DFT results

crystal; symmetry; system; theory; result; lab value
IrAl3; P63/mmc; (11-20) surface; r2SCAN; CO adsorption energy ΔE_ads in the molecular state from r2SCAN -1.36 eV; -
Sr2La2O5; Cmce, orthorhombic; interstitial C atom; the study of a defect (r²SCAN, against HSE06's band edges); "mid-gap defect formation energy in the most favourable chemical-potential limit 3.17 eV; energy to form the interstitial from its elemental reservoir at a mid-gap Fermi level 3.17 eV"; -
Pd5Al2Si; Pbam, orthorhombic; -; r2SCAN; "density 8.97 g/cm^3; energy relative to competing phases 30 meV per atom; atomisation energy per atom 4.81 eV per atom; DOS at the Fermi level 0.35 per eV per atom"; -
GdMn2O5; Pbam; -; r2SCAN; bulk modulus K 178 GPa; -
ZnGa2GeN4; Pmn21; (110) surface; DD-RSH-CAM, as a correction to r²SCAN+rVV10; "E_vac − E_CBM (DD-RSH-CAM) 3.03 eV; ionisation energy of the most stable surface (DD-RSH-CAM) 6.78 eV"; -
Sc5TaC4; C2/m, monoclinic; -; r2SCAN; "crystal elongation from the Wulff construction 1.03; equilibrium crystal shape (ECS) flatness 1.2; Wulff area fraction of the main facet family 57 %; average surface energy γ_avg of the Wulff particle 1.251 J/m²; formation energy at a particle size of 5 nm -0.510 eV per atom; equilibrium morphology sphericity 0.82"; -
Ti2GeC MAX phase; -; -; r²SCAN+rVV10; average volume per atom 13 Å3/atom; -
Ti4NbSiSb2; I4/mcm, tetragonal; (001) surface plane, slab: large; r2SCAN; r²SCAN adsorption energy of F -2.35 eV; -
CdZn7Sn8As16; I-4, tetragonal; -; HSEsol; net spin moment 0.0 μ_B/atom; -
Ni15Cu4Ga; P4/mmm; (115) surface; RPBE; "E_ads(H) from RPBE -0.57 eV; energy of adsorption of CH3 (GGA-RPBE) 0.75 eV; RPBE adsorption energy difference ΔE_H − ΔE_CH3 -1.32 eV"; -
Ni5Ga2Sb; I4/mmm; -; r2SCAN; average volume per atom 12 Å3/atom; -
Ag2HgGeSe3S; Pmn21, orthorhombic; -; HSE06; "computed minimum direct band gap 0.83 eV; computed fundamental gap including spin–orbit effects 0.80 eV"; -
SrTa2Sb2O9; Fmm2; -; r2SCAN; enthalpy of formation -2.6 eV per atom; -
α-Sr3(PO4)2; R-3m, rhombohedral; (0001) surface plane; r2SCAN; "semilocal electron affinity χ = E_vac − E_C -1.85 eV; E_vac − E_VBM (semilocal DFT) 4.60 eV"; -
zeta-Fe2N-type V2C; -; (102) surface plane; r2SCAN; E_vac − E_F 4.7 eV; -
Tl2PbBi; P4/mmm; (001) surface, another cut; r2SCAN; surface energy 0.3 J/m²; -
Fe3Zn4; I4/mmm, tetragonal; -; r2SCAN; "largest local moment 2.84 μ_B; saturation magnetization 1.03 T; unsigned degree of spin polarisation at E_F 50 %; energy advantage of parallel spin alignment over the best alternative arrangement 11 meV per magnetic atom"; -
Nb4GaB; P4/mcc, tetragonal; -; PBEsol; "modulus of rigidity 115 GPa; Young's modulus of elasticity 291 GPa"; -
β-GaO(OH); Pmn21; -; HSE06+D3; enthalpy of formation -1.7 eV per atom; GaO(OH) (Pnma): formation enthalpy -705.1 kJ/mol, or -1.827 eV/atom (powder, from solubility measurements and heat-capacity entropy)
Hg6Si2O7; C2/m, monoclinic; -; r²SCAN+rVV10; enthalpy of formation -1.4 eV per atom; -
ordered Hg0.2Cd0.8Te; I-4, tetragonal; -; HSE06; "computed minimum direct band gap 1.18 eV; computed fundamental gap including spin–orbit effects 0.88 eV"; Hg0.2Cd0.8Te (alloy, F-43m): band gap 1.05 eV (300 K, optical transmission)
Zr2N; P-3m1; (01-11) surface; r2SCAN; surface energy 1.6 J/m²; -
CrB-type NbB; -; (010) surface plane, sites: 1; RPA, on RPBE's structures; ΔE_ads of OH at the RPA level -1.82 eV; -
Mn5Ir; Cmmm, orthorhombic; -; r2SCAN; "modulus of rigidity 78 GPa; Young's modulus of elasticity 188 GPa"; -